We ran DFT-LDA on the bismuth cobalt sulfide BiCoS3 (P4mm) (-1% uniaxial strain along [001]) and found that its electronic density of states near the Fermi level (within about 0.2 eV) is 0.793 states/eV per atom and its uniaxial normal stress (compression negative) is -0.388 GPa.

When the strontium ruthenium arsenide SrRu2As2 (I4/mmm) is calculated with DFT (PBEsol), the electronic density of states near the Fermi level (within about 0.2 eV) is 0.342 states/eV per atom.

We ran DFT (r2SCAN) on Al2PAs (P3m1) (+1% uniaxial strain along [11-20]) (remark: without LO-TO splitting) and found that its highest phonon wavenumber at q = 0 (without LO–TO splitting) is 467 cm-1.

We ran MACE-MPA-0+D3(BJ) (machine-learned potential) on ordered InP0.5As0.5 (Ama2) and found that its bulk modulus B0 is 66 GPa.

When δ-titanium(III) nitride (+0.8% biaxial strain in the (111) plane) is calculated with DFT-LDA, the electronic density of states near the Fermi level (within about 0.2 eV) is 0.412 states/eV per atom and the average Fermi velocity is 7.145 10⁵ m/s.

We ran MS2 on the Ti-Nb-Al compound TiNbAl6 (C2/m) and found that its electronic density of states near the Fermi level (within about 0.2 eV) is 0.316 states/eV per atom.

When Ga4PAs2Sb (Amm2) is calculated with PET-OMat-S (machine-learned potential), the formation energy from the elements is -0.3 eV atom⁻¹.

When Ca2PBr (P-6m2) is calculated with DFT-LDA, the mean atomic volume is 30 Å3/atom.

When Li4SiGeO6 (Cm) (-2.4% uniaxial strain along [001]) is calculated with HSE06@PBE, the calculated energy band gap is 6.1 eV.

We ran DFT (PBE) on Fe5Ni3 (Cmmm) and found that its magnetic moment per atom is 1.9 Bohr magnetons per atom. As measured, Fe0.625Ni0.375 (alloy) has a saturation moment per atom of 1.914 μB (2 K, mean moment, mainly fcc).

We ran DFT (PBE) on L12 Au3Ni (Pm-3m) and found that its mean atomic volume is 16 Å3/atom.

We ran PET-OMAD-S (machine-learned potential) on Y3Sc4N7 (C2/m) (C2/m order with 48% unlike pairs) and found that its mean atomic volume is 13 Å3/atom.

When Al4P3As (Pm) (+0.75% biaxial strain in the (100) plane) is calculated with GFN1-xTB (tight binding), the strain energy Es is 1.008 meV per atom and the average in-plane stress (tensile positive) is 0.975 GPa.

When Sr2SbCl (P3m1) (on the lattice of Ca2SbCl) is calculated with DFT (PBE), the wavenumber of the lowest-lying optical phonon at the Brillouin zone centre (negative if imaginary) is 87.83 cm-1.

We ran DFT (PBE) on the indium cobalt bismuth sulfide InCo3BiS2 (R-3m) (+1.5% biaxial strain in the (0001) plane) and found that its magnetic moment per atom is 0.1 Bohr magnetons per atom.

We ran DFT-LDA on the titanium zirconium oxide TiZr2O6 (Immm) (at 10 GPa) and found that its mean atomic volume is 10 Å3/atom.

When Zr3N2O3 (Cmcm) is calculated with DFT (PBE) (remark: doubtful), the directionally averaged hole effective mass (harmonic mean) is 0.796 m0.

When CdZn3O4 (Cm) is calculated with LAK, the calculated energy band gap is 1.0 eV. In experiments on CdZn3O4 (alloy, P63mc), the band gap is 2.46 eV (film, near-band-edge luminescence).

When Cr3O (P-31c) (+1.2% uniaxial strain along [0001]) is calculated with CHGNet 0.3.0 (machine-learned potential), the mean atomic volume is 10 Å3/atom.

When the lithium hafnium tungsten oxide Li2HfWO6 (R3) is calculated with SevenNet-0 (machine-learned potential), the mean atomic volume is 11 Å3/atom.

When Nb2S3Se (P3m1) is calculated with PET-OMat-S (machine-learned potential) (remark: doubtful: it includes the strain energy of another functional's geometry), the formation energy from the elements is -1.0 eV atom⁻¹.

We ran DFT-LDA on Ge2GaSbTe5 (R3m) and found that its electronic density of states near the Fermi level (within about 0.2 eV) is 0.333 states/eV per atom.

We ran DFT (PBE) on elemental iron (Fe) (I4/mmm) (-1% biaxial strain in the (001) plane) and found that its mean atomic volume is 11 Å3/atom. Experimentally, unstrained Fe (Im-3m) has a volume of 11.76 Å³/atom (298 K, diffraction).

When the magnesium cadmium zinc oxide MgCd2ZnO4 (P3m1) is calculated with SevenNet-l3i5 (machine-learned potential) (remark: without LO-TO splitting), the highest phonon wavenumber at q = 0 (without LO–TO splitting) is 557 cm-1.

When CoPt3GeSi3 (Pm) is calculated with DFT (PBEsol), the formation energy from the elements is -0.7 eV atom⁻¹.

When the Co-Pd compound CoPd (R-3m) (+0.75% biaxial strain in the (10-10) plane) is calculated with DFT (PBEsol), the strain along the (10-10) plane normal is -0.636 %.

We ran DFT (PBE) on TaSiCSn (Pmm2) (-1.6% biaxial strain in the (001) plane) and found that its electronic density of states near the Fermi level (within about 0.2 eV) is 0.480 states/eV per atom, its average Fermi velocity is 4.273 10⁵ m/s and its average in-plane stress (tensile positive) is -3.765 GPa.

We ran DFT (PBEsol) on chalcopyrite copper aluminum selenide (remark: doubtful) and found that its low-frequency dielectric constant is 10. In the lab, it shows a static permittivity of 8.28 (in the basal plane, polarised infrared reflectivity).

We ran DFT (r2SCAN) on ordered Cd0.6Zn0.4O (R-3m) (-1% uniaxial strain along [0001]) and found that its strain energy Es is 0.659 meV per atom and its uniaxial normal stress (compression negative) is -1.799 GPa.

When ordered Hf0.5Zr0.5C (P4/mmm) (+0.5% uniaxial strain along [001]) is calculated with DFT (PBE), the avg. transverse strain εT is -0.089 %.

We ran GFN1-xTB (tight binding) on HfSi3C2Ge2 (Pm) and found that its calculated energy band gap is 0.0 eV.

When GaAlAsSb (R3m) is calculated with DFT (PBEsol), the wavenumber of the lowest-lying optical phonon at the Brillouin zone centre (negative if imaginary) is 53.14 cm-1.